Simulation summary

rhombohedral Ta7Cr6 (R-3m) by N12 => calculated band gap Eg 0.00 eV
PtAgGa2 (Pmc21) by r²SCAN => calculated band gap Eg 0.00 eV
tetragonal TaNi4Al5 (P4/mmm) by r2SCAN+rVV10 => calculated band gap Eg 0.00 eV
cubic CaAg2In (Fm-3m), (110) surface plane, d_slab = 7.3 Å by HSEsol => calculated band gap Eg 0.00 eV
HfTeSe4 (P2/m) by HSE06+D3(BJ) => calculated band gap Eg 1.18 eV
Nb (P63/mmc), (10-10) surface, 4.7 Å film by HSE06 => calculated band gap Eg 0.00 eV; vs expt.: bulk Nb (phase not stated): band gap 0 eV (a metal, no gap)
MoRu2 (P63/mmc) by r²SCAN => calculated band gap Eg 0.00 eV
monoclinic CuSn2As3 (Cc), (010) surface plane, d_slab = 12.4 Å by HSE06 (remark: doubtful: so small a gap may close between the k-points) => calculated band gap Eg 0.09 eV
tetragonal Mg2Sc2Pd5Pt7 (I-42m) by PBEsol => calculated band gap Eg 0.00 eV
tetragonal SrCa3Zr4O12 (P-42m) by TPSS => calculated band gap Eg 3.96 eV
orthorhombic Hf3CoPt2Ge3 (Amm2) by LDA => calculated band gap Eg 0.00 eV
cubic MgAg2In (Fm-3m), (110) surface plane, d_slab = 4.7 Å by r²SCAN => calculated band gap Eg 0.00 eV
Fe7Ni2, slab model of the (0001) surface, ≈7-Å-thick layer, film plane {111} in the underlying cubic frame, outermost Fe exchanged for Co by PBEsol => calculated band gap Eg 0.00 eV
CsMgI3 (P63/mmc), (10-10) surface, 14.1 Å film by sX-LDA => calculated band gap Eg 3.81 eV; vs expt.: bulk CsMgI3 (CsNiCl3 type, P63/mmc): band gap 4.8 eV (approximate value)
rhombohedral NaLuSe2 (R-3m), (11-20) surface plane, d_slab = 4.0 Å by sX-LDA => calculated band gap Eg 3.03 eV
TiV2C2 (R-3m) by PBEsol => calculated band gap Eg 0.00 eV
monoclinic Cd2Zn3SeSTe3 (Cm) by r²SCAN => calculated band gap Eg 0.58 eV
orthorhombic Ag2SiSeTe2 (Cmc21) by HISS => calculated band gap Eg 1.50 eV
tetragonal SrCuGa2Al (I-4m2), (100) surface plane, d_slab = 4.2 Å by PBEsol => calculated band gap Eg 0.00 eV
rhombohedral Ca2AlGa3B4O14 (R3) by r²SCAN => calculated band gap Eg 4.72 eV
triclinic Fe2Si8As3P5 (P1) by HSE06 => calculated band gap Eg 1.80 eV
trigonal SrAl2Ge2O8 (P-3) by HSE06 => calculated band gap Eg 5.73 eV
monoclinic Cd3Zn3S2Te4 (Pm) by HSE06 => calculated band gap Eg 1.13 eV
monoclinic GdNbO4 (P2/c) by HSE03 => calculated band gap Eg 4.63 eV; vs expt.: GdNbO4 (C2/c): optical gap 4.93 eV (from a fit that allows for excitons, at an unstated temperature, by diffuse reflectance, on a powder)
tetragonal Pb2MoO5 (I4mm) by ωB97X => calculated band gap Eg 7.95 eV; vs expt.: Pb2MoO5 (C2/m): band gap 4.25 eV (single crystal, optical absorption edge)
tetragonal Mg2NbPd3 (P4/mmm), (101) surface plane, d_slab = 11.3 Å by HSE06 => calculated band gap Eg 0.00 eV
hexagonal YCuAl (P-62m) by r²SCAN => calculated band gap Eg 0.00 eV
orthorhombic Ba3Mg6Pt3Ag2Au (Fmm2) by HSE06 => calculated band gap Eg 0.00 eV
hexagonal Mg4Pt2GaSi (P-6m2) by HSE06 => calculated band gap Eg 0.00 eV
orthorhombic ZrNi2Si6 (Immm) by HSE06 => calculated band gap Eg 0.00 eV
tetragonal Zr4AuGe (P4/mcc), (101) surface plane, d_slab = 4.2 Å by HSE06 => calculated band gap Eg 0.00 eV
monoclinic Ga2Al2AsSb3 (Cm), (010) surface plane, d_slab = 10.7 Å by HSE06 => calculated band gap Eg 1.11 eV